Calculated properties

DFT-PBE predicts that tetragonal La2CoO4 (I4/mmm, #139) (biaxially strained by -1% in the (110) plane) has a lattice parameter along the a axis of 3.825 Å, a unit-cell edge length c of 12.71 Å, a density of 7.162 g/cm^3, an average nearest-neighbor distance of 2.137 Å, a shortest center-to-vertex distance in the La coordination polyhedron of 2.334 Å and a distance from lanthanum to the furthest atom in its first coordination sphere of 2.784 Å.
DFT-PBE gives AuBe5-type ZrNi5 a lattice parameter along the a axis of 6.704 Å, a density of 8.481 g/cm^3, an average nearest-neighbor distance of 2.494 Å, a shortest center-to-vertex distance in the Ni coordination polyhedron of 2.351 Å and a distance from nickel to the furthest atom in its first coordination sphere of 2.903 Å. In the lab, it shows a = 6.708 Å (powder, X-ray diffraction).
DFT-r2SCAN gives orthorhombic vanadium tantalum niobium carbide (VTa2NbC4) (Pmm2, #25) (-2.25% [100] uniaxial strain) a lattice parameter along the a axis of 3.055 Å, a unit-cell edge length b of 4.417 Å, a unit-cell edge length c of 6.281 Å, a density of 10.85 g/cm^3, an average nearest-neighbor distance of 2.168 Å and a shortest center-to-vertex distance in the C coordination polyhedron of 2.146 Å.
DFT-PBEsol predicts that monoclinic manganese iron gallium arsenide (MnFeGaAs) (P21, #4) (biaxially strained by +2.25% in the (010) plane) has a lattice parameter along the a axis of 4.749 Å, a unit-cell edge length b of 4.554 Å, a unit-cell edge length c of 4.794 Å, a density of 8.188 g/cm^3, an average nearest-neighbor distance of 2.363 Å and a shortest center-to-vertex distance in the As coordination polyhedron of 2.336 Å.
DFT-PBEsol gives CdZnO2 (P3m1) a lattice parameter along the a axis of 3.373 Å, a unit-cell edge length c of 5.630 Å, a density of 6.279 g/cm^3, an average nearest-neighbor distance of 2.016 Å, a shortest center-to-vertex distance in the Zn coordination polyhedron of 1.938 Å and a distance from zinc to the furthest atom in its first coordination sphere of 2.030 Å.
DFT-PBE gives trigonal yttrium lutetium oxide (YLuO3) (P3m1, #156) (biaxially strained by +1.2% in the (0001) plane) a lattice parameter along the a axis of 3.661 Å, a unit-cell edge length c of 5.760 Å, a density of 7.746 g/cm^3, an average nearest-neighbor distance of 2.262 Å, a shortest center-to-vertex distance in the O coordination polyhedron of 2.173 Å and a distance from oxygen to the furthest atom in its first coordination sphere of 2.581 Å.
DFT-PBE predicts that tetragonal intermetallic Mn2AuIn (P4/mmm, #123) (biaxially strained by -1% in the (110) plane) has a lattice parameter along the a axis of 3.410 Å, a unit-cell edge length c of 5.861 Å, a density of 10.28 g/cm^3, an average nearest-neighbor distance of 2.756 Å, a shortest center-to-vertex distance in the In coordination polyhedron of 2.866 Å and a distance from indium to the furthest atom in its first coordination sphere of 2.931 Å.
DFT-PBE predicts that hexagonal intermetallic GdAuIn (P-62m, #189) has a lattice parameter along the a axis of 7.782 Å, a unit-cell edge length c of 4.089 Å, a density of 10.90 g/cm^3 and an average nearest-neighbor distance of 2.965 Å. In the lab, it shows a = 7.698, c = 3.978 Å (diffraction).
DFT-PBE predicts that hexagonal ordered Zr0.5Ti0.5Ge (P-6m2, #187) (initial symmetry P-6m2) has a lattice parameter along the a axis of 3.964 Å, a unit-cell edge length c of 5.617 Å, a density of 6.177 g/cm^3, an average nearest-neighbor distance of 2.651 Å and a minimum nearest-neighbour distance for Ti of 2.636 Å.
DFT-PBE predicts that orthorhombic intermetallic MnCoPtNi5 (Pmmm, #47) (biaxially strained by -1.5% in the (001) plane) has a lattice parameter along the a axis of 3.596 Å, a unit-cell edge length b of 5.011 Å, a unit-cell edge length c of 5.166 Å, a density of 10.75 g/cm^3, an average nearest-neighbor distance of 2.495 Å and a shortest center-to-vertex distance in the Ni coordination polyhedron of 2.485 Å.
DFT-PBEsol predicts that Zr4AlN3 (P63/mmc) (at 5 GPa) has a lattice parameter along the a axis of 3.192 Å, a unit-cell edge length c of 24.65 Å, a density of 6.626 g/cm^3, an average nearest-neighbor distance of 2.328 Å, a shortest center-to-vertex distance in the Zr coordination polyhedron of 2.232 Å and a distance from zirconium to the furthest atom in its first coordination sphere of 2.282 Å.
PBE+U predicts that LiEuSn (P63mc) has a lattice parameter along the a axis of 9.941 Å and a unit-cell edge length c of 7.796 Å.
DFT-PBEsol gives wurtzite GaSb (P63mc) (at 2 GPa) a lattice parameter along the a axis of 4.255 Å, a unit-cell edge length c of 7.013 Å, a density of 5.784 g/cm^3, an average nearest-neighbor distance of 2.611 Å and a minimum nearest-neighbour distance for Ga of 2.611 Å. Experimentally, GaSb (cubic, F-43m) at ambient pressure has a density of 5.61 g/cm³.
DFT-PBEsol predicts that cubic perovskite CsCaF3 (Pm-3m) has a lattice parameter along the a axis of 4.491 Å, a density of 4.216 g/cm^3 and an average nearest-neighbor distance of 2.432 Å. As measured, it has a = 4.52 Å (perovskite).
DFT-PBEsol gives MnCo3PbGa3 (R3) (-1% biaxial strain in the (0001) plane) a lattice parameter along the a axis of 6.690 Å, a unit-cell edge length c of 8.510 Å, a density of 9.788 g/cm^3, an average nearest-neighbor distance of 2.428 Å, a shortest center-to-vertex distance in the Pb coordination polyhedron of 2.589 Å and a distance from lead to the furthest atom in its first coordination sphere of 3.076 Å.
DFT-PBE predicts that CoFe2 (Fmmm) (-3% biaxial strain in the (001) plane) has a lattice parameter along the a axis of 2.754 Å, a unit-cell edge length b of 3.919 Å, a unit-cell edge length c of 12.31 Å, a density of 8.527 g/cm^3, an average nearest-neighbor distance of 2.395 Å and a shortest center-to-vertex distance in the Fe coordination polyhedron of 2.395 Å.
DFT-PBEsol predicts that trigonal zirconium molybdenum nitride (ZrMoN2) (P-3m1, #164) (+1% [0001] uniaxial strain) has a lattice parameter along the a axis of 2.929 Å, a unit-cell edge length c of 5.869 Å, a density of 8.193 g/cm^3, an average nearest-neighbor distance of 2.211 Å, a shortest center-to-vertex distance in the Zr coordination polyhedron of 2.298 Å and a distance from zirconium to the furthest atom in its first coordination sphere of 2.298 Å.
DFT-PBEsol predicts that monoclinic hafnium zirconium titanium nitride (Hf2ZrTi3N6) (Cm, #8) has a lattice parameter along the a axis of 13.51 Å, a unit-cell edge length b of 3.104 Å, a unit-cell edge length c of 6.194 Å, a density of 8.879 g/cm^3, an average nearest-neighbor distance of 2.124 Å and a cell angle beta (conventional cell) of 103.2 deg.
DFT-PBEsol gives cristobalite-type boron arsenate (biaxially strained by +0.75% in the (110) plane) a lattice parameter along the a axis of 4.528 Å, a unit-cell edge length c of 6.864 Å, a density of 3.533 g/cm^3, an average nearest-neighbor distance of 1.514 Å, a shortest center-to-vertex distance in the O coordination polyhedron of 1.474 Å and a distance from oxygen to the furthest atom in its first coordination sphere of 1.474 Å. Experimentally, unstrained BAsO4 (H0_7, I-4) has a = 4.468, c = 6.81 Å. Experimentally, unstrained BAsO4 (I-4) has a density of 3.64 g/cm³.
DFT-r2SCAN predicts that hexagonal carbon dioxide (CO2) (P6222, #180) has a lattice parameter along the a axis of 4.246 Å, a unit-cell edge length c of 4.623 Å, a density of 3.036 g/cm^3, an average nearest-neighbor distance of 1.384 Å, a shortest center-to-vertex distance in the C coordination polyhedron of 1.384 Å and a distance from carbon to the furthest atom in its first coordination sphere of 1.384 Å. In experiments on CO2 (solid, Pa-3), the density is 1.607 g/cm³ (163 K).
PBE+U gives triclinic FeNi2As2O9 (P1, #1) a lattice parameter along the a axis of 7.957 Å, a unit-cell edge length b of 8.008 Å and a unit-cell edge length c of 8.028 Å.
DFT-r2SCAN gives In5PAs4 (Cm) (-1.5% biaxial strain in the (001) plane) a lattice parameter along the a axis of 14.02 Å, a unit-cell edge length b of 4.229 Å, a unit-cell edge length c of 10.53 Å, a density of 5.471 g/cm^3, an average nearest-neighbor distance of 2.595 Å and a shortest center-to-vertex distance in the As coordination polyhedron of 2.619 Å.
DFT-PBEsol gives orthorhombic ordered Zr0.5Ti0.5O2 (Cmmm, #65) a lattice parameter along the a axis of 6.634 Å, a unit-cell edge length b of 6.701 Å, a unit-cell edge length c of 3.104 Å, a density of 4.888 g/cm^3, an average nearest-neighbor distance of 1.987 Å and a shortest center-to-vertex distance in the Ti coordination polyhedron of 1.956 Å. When Zr0.5Ti0.5O2 (orthorhombic, Pbcn) is measured, the density is 5.15 g/cm³ (theoretical density from unit cell).
DFT-PBE gives rhombohedral cobalt nickel silicide (Co3NiSi4) (R3, #146) a lattice parameter along the a axis of 6.277 Å, a unit-cell edge length c of 7.727 Å, a density of 6.572 g/cm^3, an average nearest-neighbor distance of 2.325 Å, a shortest center-to-vertex distance in the Si coordination polyhedron of 2.316 Å and a distance from silicon to the furthest atom in its first coordination sphere of 2.773 Å.
DFT-PBE gives gamma-copper iodide (biaxially strained by +2% in the (111) plane) a lattice parameter along the a axis of 6.163 Å, a density of 5.409 g/cm^3, an average nearest-neighbor distance of 2.656 Å, a shortest center-to-vertex distance in the I coordination polyhedron of 2.656 Å, a distance from iodine to the furthest atom in its first coordination sphere of 2.673 Å and an out-of-plane strain normal to (111) of -1.423 %. As measured, unstrained CuI (F-43m) has a density of 5.63 g/cm³ (298 K). As measured, unstrained CuI (sphalerite, F-43m) has a = 6.043 Å (298 K).
DFT-r2SCAN predicts that rhombohedral CdMgC2S6 (R-3, #148) (biaxially strained by +0.5% in the (0001) plane) has a lattice parameter along the a axis of 5.969 Å, a unit-cell edge length c of 18.77 Å, a density of 3.037 g/cm^3, an average nearest-neighbor distance of 1.896 Å, a shortest center-to-vertex distance in the Mg coordination polyhedron of 2.596 Å and a distance from magnesium to the furthest atom in its first coordination sphere of 2.596 Å.
DFT-r2SCAN predicts that monoclinic intermetallic Au2CuSn3 (Cm, #8) (biaxially strained by -1% in the (010) plane) has a lattice parameter along the a axis of 12.98 Å, a unit-cell edge length b of 4.364 Å, a unit-cell edge length c of 9.062 Å, a density of 10.53 g/cm^3, an average nearest-neighbor distance of 2.683 Å and a shortest center-to-vertex distance in the Au coordination polyhedron of 2.606 Å.
DFT-r2SCAN gives cubic lanthanum palladium boride (LaPd3B) (Pm-3m, #221) (at 8 GPa) a lattice parameter along the a axis of 4.317 Å, a density of 9.681 g/cm^3, an average nearest-neighbor distance of 2.337 Å, a shortest center-to-vertex distance in the Pd coordination polyhedron of 2.158 Å, a distance from palladium to the furthest atom in its first coordination sphere of 2.158 Å and a volume change of -5.064 %. When LaPd3B (Pm-3m) at ambient pressure is measured, a = 4.229 Å (diffraction).
DFT-PBEsol gives IrCo3 (P-6m2) (-1% biaxial strain in the (0001) plane) a lattice parameter along the a axis of 2.556 Å, a unit-cell edge length c of 8.095 Å, a density of 13.38 g/cm^3, an average nearest-neighbor distance of 2.459 Å, a shortest center-to-vertex distance in the Co coordination polyhedron of 2.426 Å and a distance from cobalt to the furthest atom in its first coordination sphere of 2.584 Å.
DFT-PBE gives monoclinic ordered Mg0.25Zn0.75O (Pm, #6) (at 2 GPa) a lattice parameter along the a axis of 5.239 Å, a unit-cell edge length b of 3.281 Å, a unit-cell edge length c of 5.656 Å, a density of 4.857 g/cm^3, an average nearest-neighbor distance of 1.984 Å and a shortest center-to-vertex distance in the O coordination polyhedron of 1.970 Å.
rev-vdW-DF2 predicts that Mo2STe3 (P-3m1) has a lattice parameter along the a axis of 3.439 Å, a unit-cell edge length c of 27.34 Å, a density of 7.194 g/cm^3 and an average nearest-neighbor distance of 2.632 Å.
DFT-PBEsol predicts that rhombohedral MgZnGe2O6 (R3, #146) has a lattice parameter along the a axis of 4.971 Å, a unit-cell edge length c of 13.83 Å, a density of 5.571 g/cm^3 and an average nearest-neighbor distance of 1.903 Å.